Computed values

Calculations on the (11-20) trigonal RuRh2 surface (P-3m1) (6.7 Å thick) with PBEsol yield a specific surface energy of 3.0 J m⁻².
Calculations on tetragonal La2IrRhB2N2 (P-4m2) with HSE06 yield a computed band-gap energy of 0.0 eV.
Calculations on tetragonal RuRhPt2Al4 (P4mm) with AM05 yield a density of states within about 0.4 eV of the Fermi energy of 0.293 states/eV per atom.
Calculations on the neutral Cu vacancy (4-fold site) in orthorhombic MgCu2O4 (Imma) (supercell of 28 atoms) with PBEsol+DMFT yield a largest long-lived d-shell local moment in the paramagnetic state of 0.732 Bohr magnetons and a largest equal-time local magnetic moment of any d shell of 0.999 Bohr magnetons.
Calculations on cubic LaYAgZn (F-43m) with r²SCAN+SOC yield a density of states within about 0.2 eV of the Fermi energy of 0.796 states/eV per atom and a Fermi velocity averaged over the Fermi surface of 3.704 10⁵ m/s.
With r2SCAN, we obtain for a neutral Pt antisite on the Ga site in tetragonal FePt2Ga (I4/mmm) (32-atom cell, μ_i = μ_i(pure element)) (remark: doubtful: it includes the strain energy of another functional's geometry) a defect formation enthalpy ΔH_f of 0.6 eV.
Calculations on the neutral Pt vacancy (site 2 of 3) in tetragonal Ca2Pt4Ga3Al (P-4m2) (30-atom cell, μ_i = μ_i(pure element)) with HSE06 (remark: doubtful: it includes the strain energy of another functional's geometry) yield a defect formation enthalpy ΔH_f of 2.2 eV.
With PBEsol, we obtain for orthorhombic La5GdPtMg2 (Amm2) an atomic volume of 30 Å3/atom.
With EAM (force field), we obtain for Fe2Pt3Al (Cmmm) a lowest zone-center optical phonon frequency (negative if imaginary) of 75.21 cm-1.
With PBEsol, we obtain for the (1 0 0) tetragonal ordered Ga0.2Al0.8As surface (I-4m2) (8.0 Å thick) a specific surface energy of 0.8 J m⁻².
Calculations on a Sn atom occupying a Si lattice site (next to 2 Ge and 2 Si) in monoclinic GeSi2 (P2/m) (on 1 of 16 sublattice sites) with PBEsol yield a substitution energy of 0.6 eV.
With PBEsol, we obtain for trigonal Zn3Se2Te (P31m) a reciprocal of the direction-averaged inverse hole effective mass of 0.232 m₀.
Calculations on the (0001) surface of Pt8Ag (P-31m) (20.4 Å film) with EAM (force field) yield a specific surface energy of 2.3 J m⁻².
Calculations on the (1 0 1) tetragonal Au8Al surface (I4/mmm) (3.6 Å thick) with HSE06 yield a computed band-gap energy of 0.0 eV.
Calculations on tetragonal Ti4Hf3C3N4 (I4mm) with M11-L yield a density of states within about 0.4 eV of the Fermi energy of 0.358 states/eV per atom.
Calculations on the (10-10) trigonal AuAg surface (P-3m1) (9.9 Å thick) with PBEsol yield a density of states within about 0.2 eV of the Fermi energy of 0.287 states/eV per atom.
Calculations on Cs2ThH2S4 (P-1) with PBEsol yield a reciprocal of the direction-averaged inverse hole effective mass of 1.007 m₀, an arithmetic mean of the Voigt and Reuss shear moduli of 10.09 GPa, a Young's modulus (Voigt–Reuss–Hill average) of 26.22 GPa, a Poisson's ratio (Voigt–Reuss–Hill average) of 0.299 and a longitudinal sound velocity v_l (polycrystalline) of 2.897 km s⁻¹.
Calculations on the (11-20) surface of InAl3As4 (P3m1) (10.2 Å film) with HSE06 yield a specific surface energy of 0.6 J m⁻².
With MGGAC, we obtain for the (0 1 0) orthorhombic Au2GaSn2 surface (Cmc2_1) (19.4 Å thick) a workfunction of 4.6 eV.
Calculations on a Ru atom occupying a Ta lattice site (site 1 of 3) in 4Ha-TaSe2 (on 1 of 16 sublattice sites) with TM (remark: doubtful: the cells may differ in a second way, such as a distortion that only some of them made, so their differences needn't come from the stated change) yield a density of states within about 0.4 eV of the Fermi energy of 0.530 states/eV per atom.
With rVV10, we obtain for the (0001) surface of rhombohedral Ni3Se2 (R32) (19.0 Å film) (remark: doubtful: it includes the strain energy of another functional's geometry) a specific surface energy of 1.2 J m⁻².
With SevenNet-0 (machine-learned potential), we obtain for triclinic IrRh5Sn8 (P-1) an arithmetic mean of the Voigt and Reuss shear moduli of 30.26 GPa, a Young's modulus (Voigt–Reuss–Hill average) of 83.72 GPa, a highest zone-center phonon frequency of the computed cell of 194.5 cm-1, a Rh3Sn4–Ir3Sn4 mixing energy (C2/m endmembers as reference) of -3.399 meV per atom, a Poisson's ratio (Voigt–Reuss–Hill average) of 0.383 and a longitudinal sound velocity v_l (polycrystalline) of 4.071 km s⁻¹.
With BEEF-vdW, we obtain for trigonal SrLaPt2As2 (P-3m1) (remark: doubtful: it includes the strain energy of another functional's geometry) a ΔH_f of -1.2 eV per atom.
With r2SCAN, we obtain for Ba substituting for Sr in Ruddlesden-Popper Sr2TiO4 (I4/mmm) (1 in 10) an a-axis length of 3.900 Å, a unit cell dimension c of 12.67 Å, a mean dopant-site bond length (CN = 9) of 2.755 Å and a ΔV/V (per-atom volumes) of 1.270 %.
Calculations on orthorhombic KAgCO3 (Pcca) with PBEsol yield a computed widest DOS gap near the Fermi level E_F of 2.376 eV and a computed HOMO-LUMO gap of 2.376 eV.
With PBEsol, we obtain for the (1 1 0) tetragonal Ti8Nb surface (I4/mmm) (12.3 Å thick) a specific surface energy of 1.8 J m⁻².
With BEEF-vdW, we obtain for Ni4In2Sn5Bi (P-42m) a density of states within about 0.4 eV of the Fermi energy of 0.423 states/eV per atom.
Calculations on a neutral Sr vacancy in SrAgVO4 (P21/m) (28-atom cell) with DSH yield a computed widest DOS gap near the Fermi level E_F of 2.595 eV, a computed HOMO-LUMO gap of 2.270 eV, a total magnetization of the cell of 0.000 Bohr magnetons and a highest spin magnetic moment among all atomic sites of 0.583 Bohr magnetons.
With PBEsol, we obtain for orthorhombic FeB (Cmcm) a density of states within about 0.4 eV of the Fermi energy of 0.784 states/eV per atom, a spin polarisation in the vicinity of the Fermi level of -51.65 % and a highest spin magnetic moment among all atomic sites of 1.175 Bohr magnetons. When FeB (Pnma) is measured, the ordered moment is 1.1 μB (for Fe, 4 K, magnetisation).
Calculations on orthorhombic Y3AuZn2AlGa2 (Amm2) with r2SCAN yield a mean separation ⟨d⟩ between gallium and its 12 closest neighbors of 3.043 Å.
With GW (G0W0 from HSE06), we obtain for a P atom occupying a S lattice site (site 2 of 3) in hexagonal La3CuGeS7 (P6_3) (on 1 of 14 sublattice sites) a computed widest DOS gap near the Fermi level E_F of 1.370 eV. Experiment gives undoped La3CuGeS7 (hexagonal, P63) a band gap of 2.57 eV (approximate).
Calculations on the (11-20) trigonal Hf3TiBi2P2 surface (P3m1) (9.4 Å thick) with r²SCAN+SOC yield a density of states within about 0.2 eV of the Fermi energy of 0.417 states/eV per atom.